Relaxed structures from a DFT study of Re on Bi's site in Bi2Te3 (R-3m)

They can include metastable forms and reference structures, such as a clean host or a free molecule. Learned potentials proposed many of the starting structures, and made any amorphous part.

A periodic cell (Bi19ReTe30, charge +2), relaxed in HSE06 with forces of up to 0.11 eV/Å left:
50
Lattice="-10.9873 3.8061 0 -2.1975 6.3435 -10.4599 -2.1975 -8.8809 -10.4599" pbc="T T T"
Bi -8.745 -0.09 -18.964
Bi -13.148 0.012 -18.867
Te -6.597 -1.317 -17.157
Te -10.942 -1.248 -17.165
Te -13.195 2.523 -17.181
Te -13.179 -2.457 -14.223
Te -8.745 -2.496 -14.223
Te -4.346 -2.476 -14.221
Te -10.97 1.288 -14.166
Te -6.564 1.339 -14.198
Te -13.166 5.138 -14.213
Te -8.793 5.131 -14.201
Bi -10.953 3.907 -12.577
Bi -10.978 -3.766 -12.489
Bi -6.557 -3.786 -12.533
Bi -13.195 -0.006 -12.484
Bi -8.831 0.023 -12.543
Bi -4.404 0.039 -12.468
Bi -6.601 3.812 -12.486
Bi -13.187 7.63 -12.523
Te -8.78 -5.061 -10.473
Te -10.969 -1.254 -10.464
Te -2.211 -8.845 -10.438
Te -4.41 2.543 -10.446
Te -8.772 2.568 -10.438
Te -11.014 6.337 -10.441
Te -6.58 6.366 -10.438
Te -4.39 -4.789 -10.279
Te -6.304 -1.451 -10.25
Te -2.483 -1.405 -10.166
Bi -2.223 -6.413 -8.488
Re -4.398 -2.477 -8.514
Bi -6.673 1.257 -8.451
Bi -8.782 -2.482 -8.402
Bi -11.038 1.323 -8.396
Bi -2.188 1.285 -8.397
Bi -4.381 5.041 -8.371
Bi -8.79 5.076 -8.368
Te -6.272 -3.674 -7.084
Te -2.537 -3.661 -7.062
Te -4.434 -0.329 -6.981
Te -8.837 -0.019 -6.666
Te -6.612 3.72 -6.696
Te -11.002 3.794 -6.653
Te -2.178 3.775 -6.665
Te -2.2 -1.2 -3.787
Te -8.781 2.587 -3.755
Te -4.385 2.571 -3.785
Bi -2.209 1.298 -2.088
Bi -6.608 1.359 -2.01

A periodic cell (Bi19ReTe30, charge +2, net moment 2 μB), relaxed in HSE06:
50
Lattice="-10.9873 3.8061 0 -2.1975 6.3435 -10.4599 -2.1975 -8.8809 -10.4599" pbc="T T T"
Bi -13.157 0.012 -18.854
Bi -8.741 -0.045 -18.898
Te -13.171 2.536 -17.166
Te -6.573 -1.298 -17.139
Te -10.953 -1.248 -17.145
Te -4.363 -2.477 -14.256
Te -13.184 -2.5 -14.225
Te -8.761 -2.501 -14.234
Te -10.97 1.285 -14.185
Te -6.587 1.326 -14.219
Te -13.178 5.127 -14.202
Te -8.814 5.109 -14.2
Bi -6.577 -3.784 -12.551
Bi -8.84 0.025 -12.556
Bi -10.991 -3.783 -12.476
Bi -13.203 -0.009 -12.537
Bi -4.415 0.035 -12.496
Bi -6.614 3.805 -12.476
Bi -10.953 3.908 -12.527
Bi -13.194 7.633 -12.494
Te -8.768 -5.068 -10.474
Te -10.969 -1.258 -10.466
Te -2.208 -8.844 -10.439
Te -4.413 2.547 -10.448
Te -8.788 2.561 -10.427
Te -11.014 6.347 -10.45
Te -6.603 6.363 -10.439
Te -4.379 -4.805 -10.284
Te -6.345 -1.4 -10.292
Te -2.427 -1.357 -10.243
Re -4.385 -2.529 -8.66
Bi -2.189 -6.371 -8.462
Bi -8.758 -2.483 -8.407
Bi -11.018 1.303 -8.414
Bi -6.613 1.26 -8.414
Bi -2.205 1.263 -8.379
Bi -8.773 5.072 -8.369
Bi -4.377 5.055 -8.365
Te -6.286 -3.661 -7.036
Te -2.498 -3.643 -7.013
Te -4.424 -0.342 -6.958
Te -8.831 -0.018 -6.67
Te -11.009 3.789 -6.664
Te -6.593 3.753 -6.663
Te -2.187 3.788 -6.658
Te -2.218 -1.208 -3.774
Te -8.792 2.583 -3.753
Te -4.394 2.57 -3.792
Bi -2.228 1.267 -2.088
Bi -6.606 1.354 -1.997

A periodic cell (Bi19ReTe30, charge +4), relaxed in DD-RSH-CAM:
50
Lattice="-10.9873 3.8061 0 -2.1975 6.3435 -10.4599 -2.1975 -8.8809 -10.4599" pbc="T T T"
Te -4.423 -2.512 -20.873
Bi -8.756 -0.183 -18.985
Bi -13.17 -0.003 -18.836
Te -13.207 2.531 -17.161
Te -6.597 -1.319 -17.119
Te -10.931 -1.234 -17.119
Te -8.761 -2.509 -14.265
Te -4.374 -2.453 -14.307
Te -13.17 -2.469 -14.245
Te -10.956 1.271 -14.217
Te -6.553 1.306 -14.237
Te -13.173 5.099 -14.232
Bi -13.27 0.039 -12.579
Bi -8.826 -0.013 -12.568
Bi -6.556 3.803 -12.563
Bi -10.907 3.892 -12.608
Bi -10.974 -3.799 -12.49
Bi -6.588 -3.78 -12.538
Bi -13.161 7.573 -12.519
Bi -4.405 0.034 -12.449
Te -8.771 -5.083 -10.478
Te -10.969 -1.246 -10.441
Te -4.405 2.543 -10.441
Te -8.766 2.579 -10.415
Te -11.043 6.302 -10.432
Te -6.612 6.312 -10.424
Te -4.373 -4.747 -10.213
Te -6.288 -1.45 -10.189
Te -2.529 -1.409 -10.086
Bi -2.239 -6.483 -8.498
Bi -8.895 -2.439 -8.506
Bi -10.923 1.383 -8.476
Re -4.361 -2.617 -8.354
Bi -6.635 1.24 -8.424
Bi -2.21 1.27 -8.337
Bi -4.402 5.002 -8.321
Bi -8.777 5.055 -8.305
Te -6.306 -3.696 -7.106
Te -2.455 -3.613 -6.979
Te -4.455 -0.367 -6.891
Te -8.853 -0.021 -6.685
Te -6.607 3.715 -6.608
Te -11.018 3.777 -6.594
Te -2.199 3.785 -6.596
Te -2.19 -1.21 -3.864
Te -6.56 -1.21 -3.821
Te -8.783 2.583 -3.777
Te -4.388 2.564 -3.822
Bi -2.216 1.274 -2.144
Bi -6.608 1.342 -2.019

A periodic cell (Bi19ReTe30, charge +4), relaxed in DD-RSH-CAM with forces of up to 0.10 eV/Å left:
50
Lattice="-10.9873 3.8061 0 -2.1975 6.3435 -10.4599 -2.1975 -8.8809 -10.4599" pbc="T T T"
Bi -8.75 -0.101 -18.913
Bi -13.174 -0.012 -18.832
Te -10.949 -1.257 -17.114
Te -6.595 -1.321 -17.112
Te -13.198 2.516 -17.135
Te -13.162 -2.492 -14.267
Te -8.744 -2.505 -14.273
Te -4.357 -2.477 -14.305
Te -6.568 1.309 -14.266
Te -10.956 1.264 -14.231
Te -13.175 5.124 -14.236
Te -8.783 5.104 -14.249
Bi -6.57 -3.802 -12.571
Bi -13.216 0.004 -12.575
Bi -8.83 0.023 -12.565
Bi -10.938 3.9 -12.561
Bi -10.969 -3.782 -12.491
Bi -4.41 0.049 -12.508
Bi -6.599 3.786 -12.501
Bi -13.184 7.624 -12.495
Te -8.771 -5.076 -10.479
Te -11.01 6.322 -10.45
Te -2.195 -8.838 -10.429
Te -10.96 -1.225 -10.438
Te -4.413 2.516 -10.437
Te -8.783 2.559 -10.416
Te -6.596 6.343 -10.437
Te -4.374 -4.79 -10.261
Te -6.352 -1.418 -10.258
Te -2.45 -1.351 -10.179
Re -4.412 -2.529 -8.611
Bi -2.219 -6.398 -8.452
Bi -8.797 -2.521 -8.407
Bi -6.63 1.209 -8.383
Bi -11.023 1.281 -8.384
Bi -8.785 5.027 -8.351
Bi -4.39 5.021 -8.359
Bi -2.2 1.253 -8.33
Te -6.303 -3.695 -7.03
Te -2.519 -3.646 -6.968
Te -4.424 -0.348 -6.886
Te -8.857 -0.051 -6.62
Te -6.604 3.735 -6.631
Te -11.015 3.787 -6.589
Te -2.198 3.797 -6.601
Te -2.204 -1.226 -3.818
Te -8.781 2.583 -3.774
Te -4.383 2.555 -3.833
Bi -2.222 1.246 -2.125
Bi -6.596 1.334 -2.018

A periodic cell (Bi19ReTe30, charge +1, net moment 3 μB), relaxed in DD-RSH-CAM with forces of up to 0.14 eV/Å left:
50
Lattice="-10.9873 3.8061 0 -2.1975 6.3435 -10.4599 -2.1975 -8.8809 -10.4599" pbc="T T T"
Bi -8.761 -0.032 -18.902
Bi -13.177 0.013 -18.845
Te -13.195 2.533 -17.159
Te -6.598 -1.295 -17.119
Te -10.967 -1.249 -17.128
Te -8.749 -2.481 -14.255
Te -4.349 -2.47 -14.284
Te -13.175 -2.483 -14.243
Te -10.959 1.295 -14.178
Te -6.567 1.339 -14.234
Te -13.16 5.14 -14.201
Te -8.809 5.111 -14.214
Bi -6.565 -3.774 -12.552
Bi -8.814 0.038 -12.55
Bi -10.977 -3.781 -12.498
Bi -13.197 0.002 -12.526
Bi -4.401 0.032 -12.502
Bi -6.599 3.824 -12.482
Bi -10.945 3.899 -12.521
Bi -13.175 7.652 -12.485
Te -8.776 -5.066 -10.479
Te -10.971 -1.251 -10.469
Te -2.208 -8.849 -10.447
Te -4.406 2.541 -10.444
Te -8.792 2.563 -10.424
Te -11.001 6.345 -10.436
Te -6.593 6.353 -10.437
Te -4.397 -4.837 -10.319
Te -6.374 -1.397 -10.31
Te -2.423 -1.347 -10.248
Re -4.4 -2.534 -8.665
Bi -2.215 -6.349 -8.446
Bi -8.775 -2.502 -8.421
Bi -6.625 1.247 -8.4
Bi -11.026 1.301 -8.405
Bi -2.201 1.265 -8.368
Bi -8.785 5.072 -8.362
Bi -4.391 5.057 -8.361
Te -6.3 -3.67 -7.037
Te -2.52 -3.651 -6.993
Te -4.424 -0.354 -6.947
Te -8.852 -0.036 -6.656
Te -6.604 3.738 -6.638
Te -11.009 3.776 -6.632
Te -2.206 3.782 -6.632
Te -2.183 -1.212 -3.783
Te -8.766 2.587 -3.778
Te -4.376 2.57 -3.808
Bi -2.204 1.264 -2.089
Bi -6.589 1.327 -2.021

A periodic cell (Bi19ReTe30, net moment 2 μB), relaxed in DD-RSH-CAM with forces of up to 0.17 eV/Å left:
50
Lattice="-10.9873 3.8061 0 -2.1975 6.3435 -10.4599 -2.1975 -8.8809 -10.4599" pbc="T T T"
Bi -8.766 -0.019 -18.895
Bi -13.186 0.002 -18.835
Te -10.975 -1.266 -17.127
Te -6.6 -1.293 -17.128
Te -13.209 2.517 -17.14
Te -4.353 -2.474 -14.273
Te -13.17 -2.485 -14.242
Te -8.754 -2.486 -14.247
Te -10.966 1.287 -14.167
Te -6.565 1.333 -14.245
Te -13.158 5.116 -14.192
Te -8.815 5.096 -14.202
Bi -10.984 -3.785 -12.496
Bi -6.564 -3.774 -12.54
Bi -13.186 -0.001 -12.497
Bi -8.796 0.036 -12.548
Bi -4.4 0.003 -12.476
Bi -6.613 3.806 -12.473
Bi -10.961 3.878 -12.5
Bi -13.183 7.641 -12.481
Te -8.788 -5.079 -10.475
Te -10.976 -1.252 -10.488
Te -6.584 6.344 -10.452
Te -2.21 -8.861 -10.45
Te -4.409 2.526 -10.438
Te -8.778 2.551 -10.433
Te -10.997 6.339 -10.435
Te -4.413 -4.85 -10.318
Te -6.371 -1.435 -10.292
Te -2.416 -1.362 -10.248
Re -4.384 -2.558 -8.669
Bi -2.211 -6.322 -8.43
Bi -8.771 -2.541 -8.404
Bi -6.619 1.199 -8.389
Bi -2.216 1.23 -8.378
Bi -11.033 1.274 -8.4
Bi -4.394 5.046 -8.365
Bi -8.782 5.059 -8.368
Te -6.296 -3.671 -7.065
Te -2.522 -3.639 -6.992
Te -4.411 -0.391 -6.947
Te -8.854 -0.071 -6.642
Te -6.604 3.722 -6.643
Te -11.006 3.763 -6.644
Te -2.222 3.759 -6.632
Te -2.179 -1.217 -3.779
Te -8.768 2.575 -3.774
Te -4.376 2.562 -3.804
Bi -2.206 1.262 -2.081
Bi -6.59 1.312 -2.017

A periodic cell (Bi19ReTe30, charge -1, net moment 1 μB), relaxed in DD-RSH-CAM:
50
Lattice="-10.9873 3.8061 0 -2.1975 6.3435 -10.4599 -2.1975 -8.8809 -10.4599" pbc="T T T"
Bi -8.781 -0.018 -18.888
Bi -13.202 0.007 -18.83
Te -10.999 -1.269 -17.113
Te -6.605 -1.294 -17.134
Te -13.193 2.519 -17.118
Te -4.356 -2.498 -14.254
Te -13.183 -2.477 -14.241
Te -8.766 -2.479 -14.237
Te -6.577 1.318 -14.249
Te -13.164 5.118 -14.209
Te -8.833 5.087 -14.219
Te -10.968 1.271 -14.148
Bi -10.998 -3.78 -12.499
Bi -6.565 -3.785 -12.505
Bi -13.194 0.004 -12.454
Bi -8.791 0.02 -12.526
Bi -4.399 0.01 -12.488
Bi -6.636 3.809 -12.472
Bi -10.98 3.866 -12.491
Bi -13.201 7.659 -12.494
Te -8.804 -5.083 -10.473
Te -10.977 -1.26 -10.479
Te -6.592 6.325 -10.47
Te -4.423 2.527 -10.449
Te -8.799 2.565 -10.443
Te -11.004 6.355 -10.443
Te -4.428 -4.842 -10.28
Te -6.357 -1.417 -10.293
Te -2.431 -1.369 -10.23
Re -4.408 -2.557 -8.655
Bi -2.203 -6.318 -8.402
Bi -8.747 -2.54 -8.392
Bi -6.616 1.195 -8.386
Bi -2.238 1.236 -8.386
Bi -11.046 1.263 -8.393
Bi -4.403 5.043 -8.378
Bi -8.794 5.057 -8.377
Te -6.27 -3.695 -7.052
Te -2.56 -3.637 -7.02
Te -4.415 -0.413 -6.976
Te -8.847 -0.076 -6.626
Te -6.604 3.735 -6.64
Te -11.028 3.765 -6.649
Te -2.246 3.761 -6.629
Te -2.208 -1.2 -3.787
Te -8.767 2.584 -3.784
Te -4.379 2.563 -3.795
Bi -2.214 1.283 -2.067
Bi -6.605 1.3 -2.012
Te -0.019 0.001 -0.005

A periodic cell (Bi19ReTe30, charge -2), relaxed in DD-RSH-CAM with forces of up to 0.19 eV/Å left:
50
Lattice="-10.9873 3.8061 0 -2.1975 6.3435 -10.4599 -2.1975 -8.8809 -10.4599" pbc="T T T"
Bi -8.759 -0.022 -18.883
Bi -13.183 -0.01 -18.842
Te -10.979 -1.281 -17.124
Te -6.574 -1.289 -17.146
Te -13.169 2.51 -17.113
Te -6.535 1.323 -14.278
Te -13.153 -2.472 -14.244
Te -8.723 -2.475 -14.244
Te -4.334 -2.503 -14.242
Te -13.152 5.109 -14.205
Te -8.832 5.061 -14.239
Te -10.945 1.255 -14.142
Bi -10.967 -3.79 -12.514
Bi -6.527 -3.799 -12.485
Bi -8.73 0.006 -12.547
Bi -4.374 -0.008 -12.482
Bi -10.96 3.819 -12.493
Bi -6.625 3.806 -12.481
Bi -13.201 7.649 -12.508
Bi -13.164 -0.003 -12.431
Te -8.778 -5.104 -10.488
Te -10.942 -1.261 -10.499
Te -4.41 2.532 -10.462
Te -8.789 2.571 -10.464
Te -6.573 6.318 -10.495
Te -10.987 6.362 -10.46
Te -4.395 -4.826 -10.268
Te -6.334 -1.43 -10.258
Te -2.424 -1.357 -10.234
Re -4.363 -2.575 -8.626
Bi -2.15 -6.326 -8.395
Bi -8.729 -2.563 -8.398
Bi -11.03 1.244 -8.398
Bi -6.6 1.194 -8.378
Bi -2.225 1.226 -8.378
Bi -8.779 5.05 -8.397
Bi -4.379 5.043 -8.392
Te -6.233 -3.685 -7.103
Te -2.552 -3.649 -7.031
Te -4.423 -0.473 -7.023
Te -11.017 3.759 -6.659
Te -8.841 -0.085 -6.641
Te -6.581 3.738 -6.642
Te -2.235 3.761 -6.633
Te -2.2 -1.184 -3.801
Te -8.749 2.583 -3.804
Te -4.35 2.563 -3.793
Bi -2.197 1.289 -2.067
Bi -6.604 1.268 -2.032
Te -10.973 3.797 -0.031

A periodic cell (Bi19ReTe30, charge +3, net moment 1 μB), relaxed in DD-RSH-CAM:
50
Lattice="-10.9873 3.8061 0 -2.1975 6.3435 -10.4599 -2.1975 -8.8809 -10.4599" pbc="T T T"
Bi -8.744 -0.082 -18.915
Bi -13.168 0.011 -18.836
Te -6.59 -1.297 -17.114
Te -10.948 -1.231 -17.109
Te -13.199 2.531 -17.138
Te -8.753 -2.495 -14.264
Te -4.355 -2.478 -14.306
Te -13.164 -2.482 -14.248
Te -10.948 1.261 -14.23
Te -6.57 1.312 -14.248
Te -13.17 5.125 -14.241
Bi -6.567 -3.782 -12.564
Bi -13.209 0.011 -12.553
Bi -8.82 0.016 -12.558
Bi -10.919 3.907 -12.6
Bi -10.977 -3.78 -12.482
Bi -4.413 0.038 -12.509
Bi -6.592 3.796 -12.5
Bi -13.187 7.636 -12.51
Te -8.776 -5.076 -10.476
Te -10.961 -1.25 -10.451
Te -2.21 -8.852 -10.438
Te -4.416 2.53 -10.45
Te -8.787 2.572 -10.418
Te -11.02 6.322 -10.442
Te -6.596 6.349 -10.44
Te -4.376 -4.807 -10.298
Te -6.373 -1.398 -10.286
Te -2.437 -1.326 -10.197
Re -4.396 -2.508 -8.628
Bi -2.209 -6.373 -8.462
Bi -8.784 -2.489 -8.399
Bi -11.032 1.298 -8.392
Bi -6.63 1.259 -8.4
Bi -2.205 1.289 -8.335
Bi -8.784 5.058 -8.346
Bi -4.39 5.052 -8.349
Te -6.295 -3.674 -7.034
Te -2.516 -3.64 -6.971
Te -4.434 -0.348 -6.91
Te -8.854 -0.023 -6.637
Te -11.013 3.797 -6.609
Te -6.606 3.757 -6.625
Te -2.203 3.811 -6.599
Te -6.564 -1.232 -3.819
Te -2.198 -1.202 -3.81
Te -8.778 2.591 -3.786
Te -4.388 2.57 -3.822
Bi -2.22 1.276 -2.093
Bi -6.597 1.349 -2.027

A periodic cell (Bi19ReTe30, charge +2), relaxed in DD-RSH-CAM with forces of up to 0.15 eV/Å left:
50
Lattice="-10.9873 3.8061 0 -2.1975 6.3435 -10.4599 -2.1975 -8.8809 -10.4599" pbc="T T T"
Bi -8.748 -0.085 -18.953
Bi -13.15 0.014 -18.857
Te -6.596 -1.315 -17.13
Te -10.943 -1.247 -17.135
Te -13.195 2.521 -17.15
Te -13.174 -2.454 -14.253
Te -8.742 -2.497 -14.251
Te -4.346 -2.47 -14.255
Te -10.974 1.288 -14.191
Te -6.565 1.342 -14.232
Te -13.166 5.136 -14.24
Te -8.786 5.139 -14.234
Bi -8.824 0.023 -12.553
Bi -10.949 3.905 -12.591
Bi -10.978 -3.766 -12.498
Bi -6.554 -3.784 -12.541
Bi -13.197 -0.004 -12.494
Bi -4.407 0.038 -12.475
Bi -6.602 3.811 -12.499
Bi -13.189 7.63 -12.535
Te -8.778 -5.06 -10.473
Te -10.966 -1.252 -10.466
Te -2.213 -8.844 -10.438
Te -4.409 2.543 -10.446
Te -8.772 2.568 -10.437
Te -11.016 6.335 -10.44
Te -6.581 6.363 -10.44
Te -4.392 -4.796 -10.276
Te -6.315 -1.447 -10.248
Te -2.482 -1.405 -10.156
Bi -2.218 -6.398 -8.472
Re -4.407 -2.477 -8.521
Bi -8.775 -2.486 -8.386
Bi -11.039 1.316 -8.383
Bi -6.666 1.252 -8.436
Bi -2.197 1.285 -8.38
Bi -4.384 5.043 -8.36
Bi -8.79 5.077 -8.357
Te -6.258 -3.682 -7.064
Te -2.553 -3.646 -7.045
Te -4.432 -0.35 -6.956
Te -6.613 3.716 -6.667
Te -8.838 -0.026 -6.631
Te -11.003 3.789 -6.626
Te -2.18 3.775 -6.635
Te -2.2 -1.199 -3.82
Te -8.779 2.59 -3.782
Te -4.382 2.575 -3.814
Bi -2.209 1.303 -2.096
Bi -6.605 1.357 -2.021

A periodic cell (Bi19ReTe30, charge +2, net moment 2 μB), relaxed in DD-RSH-CAM:
50
Lattice="-10.9873 3.8061 0 -2.1975 6.3435 -10.4599 -2.1975 -8.8809 -10.4599" pbc="T T T"
Bi -8.745 -0.043 -18.893
Bi -13.16 0.012 -18.845
Te -6.575 -1.298 -17.113
Te -10.954 -1.249 -17.116
Te -13.175 2.533 -17.138
Te -13.181 -2.497 -14.252
Te -8.758 -2.497 -14.264
Te -4.36 -2.472 -14.287
Te -10.969 1.289 -14.212
Te -6.582 1.333 -14.249
Te -13.177 5.129 -14.227
Te -8.812 5.114 -14.225
Bi -6.573 -3.784 -12.562
Bi -8.834 0.028 -12.569
Bi -10.988 -3.782 -12.489
Bi -13.199 -0.008 -12.549
Bi -4.413 0.036 -12.506
Bi -6.612 3.81 -12.486
Bi -10.957 3.905 -12.533
Bi -13.198 7.64 -12.499
Te -8.768 -5.065 -10.472
Te -10.968 -1.254 -10.47
Te -2.208 -8.849 -10.443
Te -4.413 2.544 -10.445
Te -8.79 2.562 -10.425
Te -11.011 6.344 -10.444
Te -6.601 6.359 -10.438
Te -4.383 -4.816 -10.291
Te -6.354 -1.398 -10.294
Te -2.423 -1.351 -10.245
Re -4.387 -2.527 -8.656
Bi -2.19 -6.362 -8.451
Bi -8.76 -2.49 -8.4
Bi -11.018 1.301 -8.402
Bi -6.615 1.257 -8.401
Bi -2.205 1.265 -8.368
Bi -8.774 5.068 -8.355
Bi -4.379 5.056 -8.354
Te -6.285 -3.661 -7.019
Te -2.504 -3.647 -6.987
Te -4.425 -0.35 -6.931
Te -8.838 -0.025 -6.639
Te -6.594 3.748 -6.631
Te -11.01 3.784 -6.632
Te -2.189 3.786 -6.628
Te -2.214 -1.208 -3.799
Te -8.789 2.585 -3.78
Te -4.391 2.569 -3.821
Bi -2.225 1.271 -2.092
Bi -6.603 1.349 -2.008
